DFT results

TlCl3 (thallium(III) chloride) [C2/m]
functional: r2SCAN+rVV10
V/N: 27.7 Å³ per atom

In1 O3 Sc1 [R-3], In_Sc + Sc_In antisite pair, charge: 0
functional: r²SCAN
defect formation energy E_form of a closely spaced antisite pair: 0.14 eV

Ag2 Al1 Ga1 Te4 [I-4], antisite silver on the gallium sublattice
functional: r2SCAN+rVV10 with HSE06 band edges
remark: further charges may be stable
no. of unpaired electrons for defect charge -1: 1
no. of unpaired electrons for defect charge -2: 0.00

Pt2 Rb1 S3 [R-3m], self-trapped electron polaron
functional: r²SCAN
remark: no self-trapped carrier was found
self-trapping energy: 0.00 eV

Te3 Zr2 (10-10) surface [R-3], outermost layer Te3 Zr2, subsurface Te3 Zr2
functional: r2SCAN+rVV10
half the trace of the surface stress tensor (tensile positive): 0.0 N/m

GaAs (gallium arsenide), nitrogen dopant on an arsenic site next to a selenium dopant on an arsenic site
functional: HSE06
remark: the host may rearrange around N_As–Se_As(-1)
(1+/1-) charge transition level above the VBM: 1.34 eV
(1+/1-) charge transition level below the CBM: 0.01 eV

β-Ga2O3 [C2/m], N on O's site next to S on O's site
functional: HSE06
remark: N_O–S_O(+5) may not be converged; the host may rearrange around N_O–S_O(+5)
net spin magnetic moment ms at defect charge +5: 0 μ_B

LaSbS2Br2 [P21/c], Eu on La's site, site 4e at 0.38 0.62 0.26, in the growth that favours it most
functional: r2SCAN+rVV10 with HSE06 band edges
defect formation energy at mid-gap: 0.10 eV

ζ-dimanganese nitride, dilute hafnium dopant on a manganese site
functional: r²SCAN
remark: with a chemical potential of -0.04 eV for the replaced atom
solution energy relative to the elemental solute: -1.03 eV

orthorhombic dinickel silicide (001) surface, outermost layer Ni, subsurface Si
functional: r²SCAN
E_surf: 2.23 J/m²

As2 Ba1 Cu6 (101) surface [P4/mmm], outermost layer Cu, subsurface Cu and Cu and, on the other side, outermost layer As, subsurface Cu
functional: r²SCAN
avg. surface energy γs: 0.93 J/m²
azimuthally averaged mean surface stress (tensile > 0): 0.5 N/m

rhombohedral lanthanum oxyfluoride, sulfur dopant on a fluorine site
functional: HSE06
remark: further charges may be stable
(3+/1+) charge transition level above the VBM: 1.46 eV
(3+/1+) charge transition level below the CBM: 4.39 eV
(1+/1-) charge transition level above the VBM: 2.19 eV
(1+/1-) charge transition level below the CBM: 3.66 eV

N2 O3 Zr3 [Cm], zirconium vacancy defect, Wyckoff 2a (0, 0, 0), at the chemical potential limit that most favors the defect
functional: r2SCAN with HSE06 band edges
defect formation energy at mid-gap: 6.78 eV

Ca4 Se3 [R-3m]
functional: r2SCAN+rVV10
calculated monolayer energy gap: 0.00 eV

Ca2ScHfBi4 [P2/m], (001) surface, ending in half a plane of Ca over 2 Bi
functional: r2SCAN+rVV10
vacuum work function: 2.45 eV

Ir1 O5 Sr2 (100) surface [Pnma], outermost layer half a plane of O, subsurface Sr, O and SrIrO2, from the bulk band edges
functional: HSE06
E_vac − E_VBM: 5.76 eV

Cs4TlSbCl12 [I41/amd], (101) surface, ending in half a plane of Cs2Cl2 over TlCl4, from the bulk band edges
functional: r2SCAN+rVV10
E_vac − E_VBM: 6.70 eV

quartz (silica) [P3_221], sulfur dopant on an oxygen site next to an oxygen vacancy defect
functional: HSE06
(0/1-) charge transition level above the VBM: 7.55 eV
(0/1-) charge transition level below the CBM: 0.24 eV

baddeleyite (zirconia), chlorine dopant on an oxygen site next to a hafnium dopant on a zirconium site
functional: HSE06
(1+/0) charge transition level above the VBM: 4.85 eV
(1+/0) charge transition level below the CBM: 0.35 eV
(0/1-) charge transition level above the VBM: 5.10 eV
(0/1-) charge transition level below the CBM: 0.10 eV

andalusite (Al2SiO5)
functional: r²SCAN
V/N: 10.7 Å³ per atom
lab value: volume = 10.69 Å³/atom (diffraction)

Cu2HgSiSe2.5S1.5 [Pmn21], random alloy
functional: r²SCAN
alloy formation energy relative to the end members: 5.6 meV atom⁻¹
solid-solution interaction parameter W: 0.048 eV per shared site
crystal density: 5.88 g/cc
excess volume relative to Vegard's law: 0.0 %

CaAlSiO4F [C2/c], Cl on O's site, site 8f at 0.2 0.43 0.91, in the growth that favours it most
functional: r2SCAN with HSE06 band edges
formation energy at the VBM for charge state +1: -1.47 eV
formation energy at the VBM for charge state -1: 9.91 eV

B-Nb2O5 [C2/c], F on O's site, site 8f at 0.11 0.45 0.97
functional: HSE06
remark: further charges may be stable
(1+/0) charge transition level above the VBM: 3.65 eV
(1+/0) charge transition level below the CBM: 0.45 eV

Pd3 Te2 [Cmcm], dilute W dopant
functional: r²SCAN
remark: it replaces Pd
heat of solution ΔH_sol at the solubility limit: 1.73 eV
volume change: 0.8 Å³ per solute atom